Computed values

With DFT (PBEsol), we obtain for W (wolfram) a max. Γ phonon freq. (computed cell) of 181.2 cm^-1, a Voigt-Reuss-Hill Poisson ratio ν_VRH of 0.293, a speed of sound (longitudinal, polycrystalline) of 5.251 km s⁻¹, an aggregate shear-wave velocity VS of 2.842 km s⁻¹ and an elastic-constant Debye temperature TD of 376.9 K. In the lab, it shows a Poisson's ratio of 0.28 (polycrystal, 295 K), a longitudinal speed of sound of 5180 m/s (298 K, annealed), a transverse speed of sound of 2.88 km/s and a Debye temperature of 388 K (calorimetric).
With TPSS, we obtain for Ag₃Pb intermetallic [Pm3̄m] a max. Γ phonon freq. (computed cell) of 131.1 cm^-1 and a mixing enthalpy (reference states: Pb and Ag, both in space group Fm3̄m) of 91.13 meV atom⁻¹.
Calculations on CsCl-type ScAg with DFT (PBEsol) yield a max. Γ phonon freq. (computed cell) of 209.3 cm^-1, a Voigt-Reuss-Hill Poisson ratio ν_VRH of 0.342, a speed of sound (longitudinal, polycrystalline) of 4.542 km s⁻¹, an aggregate shear-wave velocity VS of 2.227 km s⁻¹ and an elastic-constant Debye temperature TD of 277.3 K.
With DFT (PBEsol), we obtain for the sodium lithium oxide Na₃Li₅O₄ [P4̄3m] a max. Γ phonon freq. (computed cell) of 543.6 cm^-1.
Calculations on KNa intermetallic [Pm3̄m] with PET-OMAD-S (machine-learned potential) yield a max. Γ phonon freq. (computed cell) of 99.35 cm^-1 and a mixing enthalpy (reference states: Na and K, both in space group Im3̄m) of 21.21 meV atom⁻¹.
Calculations on rock-salt caesium hydride with DFT-LDA yield a max. Γ phonon freq. (computed cell) of 522.5 cm^-1, a Voigt-Reuss-Hill Poisson ratio ν_VRH of 0.227, a speed of sound (longitudinal, polycrystalline) of 2.396 km s⁻¹, an aggregate shear-wave velocity VS of 1.424 km s⁻¹ and an elastic-constant Debye temperature TD of 154.3 K.
With DFT (PBEsol), we obtain for the magnesium bismuth antimonide Mg₆Bi₃Sb [Cm] a max. Γ phonon freq. (computed cell) of 273.3 cm^-1 and a formation energy referenced to the P3̄m1 phases of Mg₃Sb₂ and Mg₃Bi₂ of 1.595 meV atom⁻¹.
Calculations on B1 barium monoselenide with DFT (PBEsol) yield a max. Γ phonon freq. (computed cell) of 118.5 cm^-1, a Voigt-Reuss-Hill Poisson ratio ν_VRH of 0.263, a speed of sound (longitudinal, polycrystalline) of 3.730 km s⁻¹, an aggregate shear-wave velocity VS of 2.117 km s⁻¹ and an elastic-constant Debye temperature TD of 213.7 K.
With DFT (PBEsol), we obtain for GaBAs₂ [P4̄m2] a max. Γ phonon freq. (computed cell) of 606.1 cm^-1.